Mo2C (Pbcn) by HSE06+D3 -> mean atomic volume 11.8 Å³ per atom
tetragonal LaCuOS (lanthanum copper oxysulfide) (P4/nmm) by LDA -> mean atomic volume 15.8 Å³ per atom; vs measured: volume = 17.00 Å³/atom (diffraction)
cementite (iron carbide) (Pnma) by r2SCAN0 -> mean atomic volume 10.5 Å³ per atom; vs measured: volume = 9.67 Å³/atom (140 K, diffraction)
orthorhombic Nd<sub>2</sub>Te<sub>3</sub> (neodymium(III) telluride) (Pnma) by r2SCAN-L -> mean atomic volume 33.0 Å³ per atom; vs measured: volume = 31.72 Å³/atom (153 K, diffraction)
LiLuF4 (I41/a) by revPBE -> mean atomic volume 12.4 Å³ per atom
hexagonal Cs<sub>3</sub>As (cesium arsenide) (P6<sub>3</sub>cm) by vdW-DF3-opt2 -> mean atomic volume 45.6 Å³ per atom; vs measured: volume = 46.77 Å³/atom (293 K, diffraction)
tetragonal Zn<sub>3</sub>As<sub>2</sub> (zinc arsenide) (P4<sub>2</sub>/nmc) by optB88-vdW -> mean atomic volume 21.1 Å³ per atom; vs measured: volume = 20.33 Å³/atom (diffraction)
B11 ZrAg by BLYP -> mean atomic volume 21.3 Å³ per atom; vs measured: volume = 19.85 Å³/atom (diffraction)
orthorhombic ZrGeTe<sub>4</sub> (Cmc2<sub>1</sub>) by vdW-DF2 -> mean atomic volume 34.9 Å³ per atom; vs measured: volume = 29.04 Å³/atom (150 K, diffraction)
beta-gallium(III) selenide (Cc) by optB86b-vdW -> mean atomic volume 25.0 Å³ per atom; vs measured: volume = 24.56 Å³/atom (diffraction)
spinel CuRh2S4 (Fd-3m) by r2SCAN+rVV10 -> mean atomic volume 16.6 Å³ per atom; vs measured: volume = 16.76 Å³/atom (diffraction)
alpha-cesium antimony chloride (P321) by r2SCAN+D4 -> mean atomic volume 33.0 Å³ per atom; vs measured: volume = 33.68 Å³/atom (diffraction)
FeAl2O4 (Fd-3m) by r2SCAN0 -> mean atomic volume 9.5 Å³ per atom; vs measured: volume = 9.69 Å³/atom (diffraction)
orthorhombic BaGd<sub>2</sub>ZnO<sub>5</sub> (Pnma) by PBE0 -> mean atomic volume 14.3 Å³ per atom; vs measured: volume = 14.34 Å³/atom (diffraction)
HgCr2S4 (Fd-3m) by LAK -> mean atomic volume 20.4 Å³ per atom
monoclinic Rb<sub>2</sub>CO<sub>3</sub> (rubidium carbonate) (P2<sub>1</sub>/c) by PBE0 -> mean atomic volume 18.8 Å³ per atom; vs measured: volume = 17.97 Å³/atom (diffraction)
A15 Nb3Ge (Pm-3n) by HSEsol -> mean atomic volume 16.5 Å³ per atom; vs measured: volume = 17.25 Å³/atom (diffraction)
ilmenite-type sodium bismuthate by HSE06 -> mean atomic volume 14.4 Å³ per atom; vs measured: volume = 14.30 Å³/atom (diffraction)
malayaite (CaSnSiO<sub>5</sub>) by rVV10 -> mean atomic volume 12.6 Å³ per atom; vs measured: volume = 12.17 Å³/atom (diffraction)
CsCl-type ScCu by PET-OMATPES (a learned potential that was trained on r2SCAN), at its own relaxed structure and not DFT's -> mean atomic volume 17.1 Å³ per atom; vs measured: volume = 17.26 Å³/atom (diffraction)
tetragonal ZnMn<sub>2</sub>O<sub>4</sub> (zinc manganite) (I4<sub>1</sub>/amd) by PBE+U -> mean atomic volume 11.3 Å³ per atom; vs measured: volume = 10.80 Å³/atom (diffraction)
orthorhombic Mn<sub>2</sub>O<sub>3</sub> (manganese(III) oxide) (Pbca) by r2SCAN+D3 -> mean atomic volume 10.3 Å³ per atom; vs measured: volume = 10.43 Å³/atom (diffraction)
double perovskite Ca<sub>2</sub>AlNbO<sub>6</sub> by RPBE -> mean atomic volume 11.6 Å³ per atom
monoclinic Mo<sub>2</sub>S<sub>3</sub> (molybdenum sesquisulfide) (P2<sub>1</sub>/m) by r2SCAN0 -> mean atomic volume 16.5 Å³ per atom; vs measured: volume = 16.48 Å³/atom (diffraction)
CsCl-type ScPd by RPBE -> mean atomic volume 18.8 Å³ per atom; vs measured: volume = 17.69 Å³/atom (diffraction)
half-Heusler DyNiSb by PBEsol -> mean atomic volume 20.4 Å³ per atom; vs measured: volume = 20.92 Å³/atom (diffraction)
zinc-blende mercury telluride by HSEsol -> mean atomic volume 34.0 Å³ per atom; vs measured: volume = 33.50 Å³/atom (diffraction)
chalcopyrite silver aluminum sulfide by optB88-vdW -> mean atomic volume 21.5 Å³ per atom; vs measured: volume = 20.80 Å³/atom (diffraction)
orthorhombic CsPbI<sub>2</sub>Br (Pnma) by optB86b-vdW -> mean atomic volume 44.5 Å³ per atom; vs measured: CsPbI2Br (P21/m): volume = 48.16 Å³/atom (295 K, diffraction)
HoIr2 (Fd-3m) by BEEF-vdW -> mean atomic volume 18.1 Å³ per atom; vs measured: volume = 17.60 Å³/atom (diffraction)
scheelite-type calcium molybdate by revPBE -> mean atomic volume 14.0 Å³ per atom; vs measured: volume = 12.98 Å³/atom (diffraction)
rock-salt vanadium nitride by PET-OMat (a learned potential that was trained on PBE), at its own relaxed structure and not DFT's -> mean atomic volume 8.8 Å³ per atom; vs measured: volume = 8.79 Å³/atom (diffraction)